{"compound": "W2Mo2S3Se5", "space_group": "Pm", "system": "+2.4% biaxial strain in the (001) plane", "method": "PBE+D3(BJ)", "hole mass (harmonic mean over directions) [m_e]": 0.740, "energy relative to the unstrained cell [meV/atom]": 15.87, "mean in-plane stress, positive in tension [GPa]": 5.483}
{"compound": "CaGa4O7", "space_group": "C2/c", "system": "-2% biaxial strain in the (001) plane", "method": "PET-OMAD-S+D3(BJ) (machine-learned potential)", "volume [Å³ per atom]": 13.0, "experiment": "unstrained CaGa4O7 (C2/c): volume 13.36 Å³/atom (diffraction)"}
{"compound": "WC-type molybdenum monophosphide", "system": "+1.2% biaxial strain in the (0001) plane", "method": "PBE", "strain normal to the (0001) plane [%]": -0.710}
{"compound": "NbPO5", "space_group": "P4/nmm", "system": "-1% biaxial strain in the (001) plane", "method": "PET-OMat-S (machine-learned potential)", "energy relative to the unstrained cell [meV/atom]": 2.223, "mean in-plane stress, positive in tension [GPa]": -2.805}
{"compound": "Mo2SSe2Te", "space_group": "P3m1", "system": "P3m1 order with 4% unlike pairs", "method": "rev-vdW-DF2", "energy of formation [eV per atom]": -0.62}
{"compound": "BaCaCr4O8", "space_group": "Cmc21", "method": "PBE+U", "volume [Å³ per atom]": 13.7}
{"compound": "V2S3Se", "space_group": "P3m1", "method": "PBE+D3(BJ)", "volume [Å³ per atom]": 17.1}
{"compound": "LaLuS3", "space_group": "C2/m", "method": "PBEsol", "volume [Å³ per atom]": 23.7}
{"compound": "YSeH", "space_group": "P-6m2", "method": "PBEsol", "remark": "without LO-TO splitting", "top optical phonon [cm⁻¹]": 1117}
{"compound": "NbSiP", "space_group": "P4/nmm", "method": "PET-OMat-S (machine-learned potential)", "energy of formation [eV per atom]": -0.68}
{"compound": "HfPtSi", "space_group": "F-43m", "method": "r²SCAN", "lowest optical phonon at the zone centre (negative if imaginary) [cm⁻¹]": 183.5, "mean electronic relative permittivity": 14.03, "long-wavelength refractive index (mean over directions)": 3.746, "birefringence (extraordinary less ordinary index)": 0.000}
{"compound": "KFeSe2", "space_group": "C2/c", "system": "+3% biaxial strain in the (001) plane, other dimensions held", "method": "PBE", "remark": "not the ground state", "net moment [μB per atom]": 0.74}
{"compound": "InP", "space_group": "Pa-3", "method": "r²SCAN", "remark": "without LO-TO splitting", "top optical phonon [cm⁻¹]": 329, "experiment": "InP (zinc blende (B3), F-43m): highest zone-centre phonon 306.9 cm⁻¹ (confocal micro-Raman)"}
{"compound": "GaTaO4", "space_group": "C2", "method": "MACE-MPA-0 (machine-learned potential)", "elastic Debye temperature [K]": 276.6}
{"compound": "titanium(IV) telluride", "system": "isolated sheet", "method": "PBEsol", "work function [eV]": 4.33}
{"compound": "HfSi2Ge3", "space_group": "I-4m2", "method": "PBEsol", "energy of formation [eV per atom]": 0.29}